Task: estimate the HSE06 result for the (110) surface of ZnAuPdSc (space group F-43m, no. 216) (6.8 Å thin film).
Answer: calculated energy gap 0.00 eV

Task: estimate the HLE16 result for an ultrathin sheet of TiZrHfS6 (space group Cm, no. 8) (2 monolayers).
Answer: calculated energy gap 0.79 eV

Task: estimate the HSE06 result for the (111) surface of RuCa2H6 (space group Fm-3m, no. 225) (16.4 Å thin film).
Answer: calculated energy gap 3.87 eV

Task: estimate the HSE06 result for IrB (space group P4/nmm, no. 129).
Answer: calculated energy gap 0.00 eV

Task: estimate the rMS-RPBEl result for the (100) surface of Sc5Se4S (space group I4/m) (8.5 Å film).
Answer: calculated energy gap 0.00 eV

Q: What does HSE12s give for the (100) surface of In2Ga2AlSb5 (space group I-4m2) (4.4 Å film)?
A: The calculated energy gap is 1.41 eV.

Task: estimate the LDA result for the (010) surface of Bi3ScSe6 (space group P2_1/m, no. 11) (6.0 Å thin film).
Answer: calculated energy gap 0.76 eV

Q: What does r2SCAN give for Ru6Mn3Cr2Nb (space group C2/m, no. 12)?
A: The calculated energy gap is 0.00 eV.

Task: estimate the PBEsol result for Cu6La2Sr (space group P6/mmm, no. 191).
Answer: calculated energy gap 0.00 eV

Task: estimate the PBEsol+DMFT result for the (001) surface of Cu6PdPt5 (space group P2/m, no. 10) (13.0 Å thin film).
Answer: calculated energy gap 0.00 eV

Experimentally, bulk SiO2 (phase not stated) has a band gap of 9.0 eV (indirect).
Task: estimate the r2SCAN result for the (001) surface of alpha-cristobalite SiO2 (space group P4_12_12, no. 92) (7.0 Å thin film).
Answer: calculated energy gap 4.24 eV

When bulk AgAlS2 (chalcopyrite, I-42d) is measured, the band gap is 3.13 eV.
Q: What does HSE06 give for the (100) surface of AgAlS2 (space group Pna21) (9.9 Å film)?
A: The calculated energy gap is 2.93 eV.

Task: estimate the TM result for CoFe5 (space group P-1, no. 2).
Answer: calculated energy gap 0.00 eV

Task: estimate the HSEsol result for an ultrathin sheet of PtTeSe4 (space group P-1, no. 2) (3 monolayers).
Answer: calculated energy gap 0.65 eV

Task: estimate the HSEsol result for a sheet of HfZrS3Se (space group C2/m) (2 layers).
Answer: calculated energy gap 1.48 eV

Task: estimate the HSE06 result for a (001) film of HfIn2 (about 13 Å thick, with Ga for the outermost In).
Answer: calculated energy gap 0.00 eV

Q: What does r²SCAN+SOC give for Y4BSeS2 (space group Cmmm, no. 65)?
A: The calculated energy gap is 0.00 eV.

Q: What does HSE12 give for BiIn2Ti5 (space group Fmmm, no. 69)?
A: The calculated energy gap is 0.00 eV.

Q: What does HSE06 give for ZnMgSrBaN (space group Pmmm, no. 47)?
A: The calculated energy gap is 0.00 eV.

Experimentally, bulk CoBiO3 (tetragonal perovskite, P4mm) has a band gap of 1.7 eV (powder, soft X-ray emission and absorption).
Q: What does HSE12+SOC give for the (100) surface of CoBiO3 (space group Pnma, no. 62) (10.9 Å thin film)?
A: The calculated energy gap is 2.28 eV.

Q: What does HSEsol give for NiZrGe (space group P6_3mc, no. 186)?
A: The calculated energy gap is 0.00 eV.

Q: What does HISS give for a (001)-oriented film of Cu4MgP2 (thickness: approx. 9 Å, indexing: ordered cell)?
A: The calculated energy gap is 0.00 eV.

Task: estimate the HSE06 result for CdZn3As4O14 (space group P1, no. 1).
Answer: calculated energy gap 3.88 eV

Q: What does PBEsol give for Al5P2As3 (space group C2)?
A: The calculated energy gap is 1.35 eV.

Task: estimate the r²SCAN+D3(BJ)+SOC result for the (110) surface of Sc2Pd2Ge (space group C2/c) (9.5 Å film).
Answer: calculated energy gap 0.00 eV

Q: What does HSE06 give for CsEuS2 (space group R-3m) (remark: doubtful)?
A: The calculated energy gap is 1.15 eV.

Task: estimate the PBEsol+SOC result for the (10-10) surface of Fe3Zr2Si (space group P6_3/mmc, no. 194) (4.3 Å thin film).
Answer: calculated energy gap 0.00 eV

Task: estimate the r²SCAN+SOC result for Ba2Au6Ge3 (space group P-62m).
Answer: calculated energy gap 0.00 eV

Task: estimate the HSE06 result for the (001) surface of Ni4CaGe6 (space group I-42m, no. 121) (13.1 Å thin film).
Answer: calculated energy gap 0.00 eV

Task: estimate the LDA result for a (110)-oriented film of YSi2 (about 8 Å thick, with lutetium in place of the outermost yttrium).
Answer: calculated energy gap 0.00 eV

Q: What does HSE06 give for the (10-10) surface of Co3Ru (space group P-3m1, no. 164) (8.9 Å thin film)?
A: The calculated energy gap is 0.00 eV.

Task: estimate the HSE06 result for the (001) surface of SnGe2 (space group Cmcm, no. 63) (H-capped slab of thickness 3.4 Å).
Answer: calculated energy gap 0.67 eV